GGA-PBEsol run on μ-Nb6Co7, at 15 GPa finished: atomic volume = 12.5 Å³ per atom
r²SCAN run on HfTiAg in P4/nmm finished: atomic volume = 18.7 Å³ per atom
N12 run on TbOF in Cmme finished: atomic volume = 11.8 Å³ per atom
HSE run on β-magnesium molybdate in C2/m finished: atomic volume = 13.4 Å³ per atom [experimental value: volume 13.23 Å³/atom (293 K, diffraction)]